## hafnium germanate (space group Pmmm), at 5 GPa
r2SCAN meta-GGA results
V/N: 10.8 Å³/atom
lab value: HfGeO4 (I41/a) at ambient pressure: volume 10.34 Å³/atom (diffraction)

## CoNi3O4 (space group Cmmm), +3% uniaxial strain along [001]
rigid-ion Morse (force field) results
V/N: 9.4 Å³/atom

## 2H-copper indium oxide (space group P63/mmc), -1.2% biaxial strain in the (0001) plane
DFT-LDA results
V/N: 13.0 Å³/atom
lab value: unstrained CuInO2 (R-3m): volume 13.60 Å³/atom (diffraction)

## MoRu9 intermetallic (space group P-6m2)
DFT (PBEsol) results
V/N: 13.5 Å³/atom

## La3Sn intermetallic (space group Pm-3m)
DFT (PBEsol) results
V/N: 30.2 Å³/atom
lab value: volume 33.65 Å³/atom (diffraction)

## NbSi5C6 (space group P3m1), +1.6% biaxial strain in the (0001) plane
PET-OMat-S (machine-learned potential) results
V/N: 11.4 Å³/atom

## tin titanium molybdenum selenide (SnTiMoSe6) (space group Cm)
rev-vdW-DF2 results
V/N: 22.5 Å³/atom

## In3GaP4 (space group I-43m)
PET-OMat-S (machine-learned potential) results
V/N: 20.4 Å³/atom

## SiGeO4 (space group P1)
SevenNet-l3i5 (machine-learned potential) results
V/N: 18.6 Å³/atom

## silver germanide (Ag5Ge2) (space group R-3m), +1% biaxial strain in the (10-10) plane
DFT (PBEsol) results
V/N: 17.9 Å³/atom

## vanadium platinum silicide (VPtSi) (space group F-43m)
PET-OMat-S (machine-learned potential) results
V/N: 16.5 Å³/atom

## indium gallium aluminum oxide (In2GaAlO6) (space group P-6m2)
DFT (PBE) results
V/N: 11.7 Å³/atom

## thallium rubidium lead iodide (TlRbPb2I6) (space group P4/mmm)
PET-MAD-S 1.6 (machine-learned potential) results
V/N: 49.8 Å³/atom

## HNiO2 (space group Cmcm)
PET-OMat-S (machine-learned potential) results
V/N: 8.3 Å³/atom

## yttrium indium gallium sulfide (Y2InGaS6) (space group P-6m2), at 3 GPa
DFT-LDA results
V/N: 21.9 Å³/atom

## dysprosium osmium nickel boride (Dy3Os6Ni2B6) (space group Fmmm)
DFT (PBE) results
V/N: 13.2 Å³/atom

## cubic strontium hafnate (space group Pm-3m), at 12 GPa
SevenNet-l3i5 (machine-learned potential) results
V/N: 13.3 Å³/atom

## AsTe (space group Fm-3m), +1% biaxial strain in the (111) plane
DFT (PBE) results
V/N: 26.3 Å³/atom

## cobalt manganese vanadium oxide (CoMnV2O7) (space group C2)
DFT-LDA results
V/N: 10.8 Å³/atom

## zirconium molybdenum nitride (ZrMoN2) (space group R-3m)
MACE-MPA-0 (machine-learned potential) results
V/N: 11.3 Å³/atom

## Cu3Au-type VPt3
PET-OMat-S (machine-learned potential) results
V/N: 15.0 Å³/atom
lab value: volume 14.49 Å³/atom (diffraction)

## B20 manganese monosilicide, -0.75% biaxial strain in the (001) plane
PET-OMat-S (machine-learned potential) results
V/N: 11.4 Å³/atom
lab value: unstrained MnSi (P213): volume 11.84 Å³/atom (diffraction)

## CuPb3Se2Te2 (space group Pm)
SevenNet-0 (machine-learned potential) results
V/N: 31.2 Å³/atom

## cadmium telluride, -1% uniaxial strain along [111]
PET-OMAD-S+D3(BJ) (machine-learned potential) results
V/N: 32.8 Å³/atom
lab value: unstrained CdTe (F-43m): volume 34.01 Å³/atom (diffraction)

## PrOCl (space group P4/nmm)
SevenNet-0 (machine-learned potential) results
V/N: 19.4 Å³/atom
lab value: volume 18.63 Å³/atom (diffraction)

## HZO (space group I-4m2)
DFT (PBE) results
V/N: 14.2 Å³/atom

## SnSi3C4 (space group P-43m), -0.8% uniaxial strain along [111]
DFT-LDA results
V/N: 11.3 Å³/atom

## titanium vanadium oxide (TiVO4) (space group Cmmm)
DFT (PBEsol) results
V/N: 10.0 Å³/atom

## Nb2CSi (space group Pmmn), at 12 GPa
PET-MAD-S 1.6 (machine-learned potential) results
V/N: 13.3 Å³/atom

## silver tantalum niobium oxide (Ag2TaNbO6) (space group R3), -2% biaxial strain in the (0001) plane
rev-vdW-DF2 results
V/N: 12.0 Å³/atom

## strontium titanium ruthenium oxide (Sr2TiRuO6) (space group P4/mmm), -1.5% biaxial strain in the (001) plane
optB88-vdW results
V/N: 12.0 Å³/atom

## In2PAs (space group P-4m2)
rSCAN results
V/N: 27.1 Å³/atom